formula & symmetry & system & theory & remark & result & observed \\
\hline
trigonal PbCd$_{2}$SSe$_{2}$ & P$\bar{3}$m1 & - & PBE & without LO-TO splitting & highest zone-center phonon 200 cm-1 & - \\
post-perovskite calcium iridate & - & - & LDA & doubtful: it includes the strain energy of another functional's geometry & formation energy -2.18 eV/atom & - \\
hexagonal zinc silicon nitride (ZnSiN$_{2}$) & P$\bar{6}$m2 & P = 6 GPa & r2SCAN+rVV10 & - & volume 11.0 Å³/atom & - \\
NbWS$_{4}$ & - & nanosheet, ε$_{yy}$ = +2%, other strain components zero, y in-plane and ⊥ shortest lattice vector & LDA & - & work function 6.22 eV & - \\
CuInO2 & I4mm & at 8 GPa & LDA & - & density of states within about 0.2 eV of the Fermi level 0.223 states/eV per atom; mean Fermi velocity 5.336 10⁵ m/s & - \\
tetragonal gadolinium sesquioxide (Gd$_{2}$O$_{3}$) & P$\bar{4}$m2 & - & r²SCAN & - & bulk modulus 111 GPa & Gd2O3 (cubic C-type, Ia-3): bulk modulus = 134 GPa (pressure derivative fixed at 4) \\
alpha-dilanthanum trisulfide & - & biaxial ε$_{∥}$ = +0.5%, (001) plane & HSE03 & - & calculated smallest direct gap 1.402 eV & unstrained La2S3 (γ, Th3P4-defect structure, I-43d): optical gap = 2.9 eV \\
AuBr & P42/ncm & -1.5% uniaxial strain along [100] & revPBE+D3(BJ) & - & hole mass (harmonic mean over directions) 0.740 m_e & - \\
rhombohedral ordered Sc$_{0.75}$In$_{0.25}$N & R$\bar{3}$m & - & PBEsol & - & calculated band gap 0.58 eV & - \\
orthorhombic vanadium monotelluride (VTe) & Cmcm & with the lattice vectors of VSe & r²SCAN & - & largest spin moment on one atom 2.208 μB & - \\
CuAu-ordered GaSb$_{0.5}$As$_{0.5}$ & P$\bar{4}$m2 & - & PBE & - & bulk modulus 53 GPa & - \\
rhombohedral PtAl & R$\bar{3}$m & - & TPSS & - & density of states within about 0.2 eV of the Fermi level 0.269 states/eV per atom; mean Fermi velocity 9.760 10⁵ m/s; energy relative to the P213 structure 251.4 meV/atom & - \\
monoclinic ordered Hf$_{0.5}$Zr$_{0.5}$S$_{2}$ & P2/m & biaxial ε$_{∥}$ = +2%, (100) plane & r2SCAN+rVV10 & - & calculated band gap 1.12 eV & - \\
TiAgAl2 & P4/mmm & at 1.5 GPa & PBE & - & change in volume -1.333 % & - \\
clinopyroxene MgGeO3 & C2/c & - & r²SCAN & - & calculated band gap 3.33 eV & MgGeO3 (Pbca): optical gap = 5.68 eV (polycrystal, 295 K, diffuse reflectance) \\
CaLa2TiO6 & P21/c & -0.75% uniaxial strain along [010] & LDA & - & energy relative to the unstrained cell 0.337 meV/atom; uniaxial stress, positive in tension -1.102 GPa & - \\
hexagonal tungsten monophosphide (WP) & P$\bar{6}$m2 & - & PBE & - & volume 14.7 Å³/atom & WP (Pnma): volume = 14.39 Å³/atom (diffraction) \\
tetragonal ordered Mg$_{0.8}$Zn$_{0.2}$O & I4/m & - & HSEsol & - & calculated band gap 4.84 eV & - \\
In2PSb & P3m1 & P3m1 order with 38% unlike pairs & PET-OMat-S (machine-learned potential) & - & bulk modulus 44 GPa & - \\
Mn & Fm-3m & - & r²SCAN & doubtful & volume 10.4 Å³/atom & Mn (I-43m): volume = 12.20 Å³/atom (diffraction) \\
L12 Pt3Ag & Pm-3m & - & PBE+rVV10L & doubtful & density of states within about 0.2 eV of the Fermi level 0.950 states/eV per atom & - \\
monoclinic Mo$_{2}$O$_{3}$S$_{3}$ & C2/m & P = 2.5 GPa & PBEsol & - & volume 18.3 Å³/atom & - \\
cubic CsRbSnI$_{6}$ & F$\bar{4}$3m & - & PET-OMat-S (machine-learned potential) & - & formation energy -1.03 eV/atom & - \\
cubic platinum monosilicide (PtSi) & Fm$\bar{3}$m & - & PBE & - & density of states within about 0.2 eV of the Fermi level 0.431 states/eV per atom; mean Fermi velocity 9.244 10⁵ m/s; shear modulus (Hill average) 26.47 GPa; Young's modulus (Hill average) 75.39 GPa; energy relative to the Pnma structure 340.2 meV/atom & - \\